Ge4SSe2Te (Pm), +3.38% shear strain between [100] and [010]
functional: GW (G0W0@PBE)
computed direct band gap: 0.895 eV

Sc₂Ge₂Te₅ (P3̄m1), under biaxial strain of +1.6% in the (101̄0) plane
functional: rev-vdW-DF2
computed direct band gap: 0.813 eV

Li₅BiO (F4̄3m), at 8 GPa
functional: HSE06@PBE
computed direct band gap: 1.528 eV

SnO₂ (P6₂22), using the TiO₂ cell parameters
functional: HSE03
computed direct band gap: 3.656 eV
experiment: SnO2 (P42/mnm): band gap = 3.7 eV (n-type)

GeS₂ (P4₂/nmc)
functional: HSE06
computed direct band gap: 2.183 eV

ordered Ge₀.₉₃₇₅Si₀.₀₆₂₅ (Pm), at 3 GPa
functional: PBE0
computed direct band gap: 1.453 eV

BiSbO₄ (Cmmm)
functional: GGA-PBEsol
computed direct band gap: 1.880 eV

ordered Sc₀.₇₅Al₀.₂₅N (Pmmm), (100) biaxial strain, ε∥ = +1.5%, ε⊥ = 0
functional: TPSS
computed direct band gap: 0.441 eV

MgCd₃Zn₃O₇ (Cm), uniaxial [001] strain of +0.8%
functional: GGA-PBE
computed direct band gap: 0.327 eV

ZrSiO4 (P-4m2)
functional: LDA
computed direct band gap: 2.361 eV

GaAlSbBi (Pmm2)
functional: mBJ
remark: doubtful: the gap is so narrow that the bands may be crossed or inverted
computed direct band gap: 0.119 eV

BeSc₂P₂S (P6̄m2)
functional: r²SCAN
computed direct band gap: 1.466 eV

Na₂GeO₃ (Cmc2₁), at 20 GPa
functional: LDA
computed direct band gap: 3.111 eV

ZrGeO₄ (I4̄m2)
functional: HSE06@PBE
computed direct band gap: 5.364 eV

SnGeSi2O8 (C2/m)
functional: HSE06@PBE
computed direct band gap: 4.511 eV

Pb₂ZrSnO₆ (Pmm2), under biaxial strain of +3.6% in the (010) plane
functional: LDA
computed direct band gap: 2.017 eV

AgCu2Al3O6 (C2/m)
functional: HSEsol
computed direct band gap: 3.702 eV

La2Ti2O7 (Cmc21), +3% biaxial strain in the (001) plane
functional: r²SCAN
computed direct band gap: 2.972 eV
experiment: unstrained La2Ti2O7 (P21): optical gap = 4.0 eV

Li₂TaNbO₆ (C2), uniaxial [010] strain of +2%
functional: GW (G0W0@PBEsol)
computed direct band gap: 5.717 eV

InGaN2 (R3m)
functional: GW (G0W0@PBE)
computed direct band gap: 0.805 eV
experiment: In0.5Ga0.5N (alloy, wurtzite, P63mc): band gap = 1.75 eV (film, 295 K, optical absorption)

alpha-Si3N4 (P31c), -2% biaxial strain in the (0001) plane
functional: PBE+D2
computed direct band gap: 5.088 eV
experiment: unstrained Si3N4 (P31c): optical gap = 5.6 eV (powder, diffuse reflectance edge)

orthorhombic V₂O₅ (Pmmn)
functional: HSE06+D3(BJ)
computed direct band gap: 3.740 eV
experiment: smallest direct gap = 2.3 eV (powder, diffuse reflectance)

Rb₄Si₂GeCS₂ (Cm), uniaxial ε_[100] = +2.4%, ε⊥ = 0
functional: PBE+D3
computed direct band gap: 1.058 eV

NaBiCl₄, two-dimensional structure, biaxially strained in plane by +2%
functional: LAK
computed direct band gap: 3.560 eV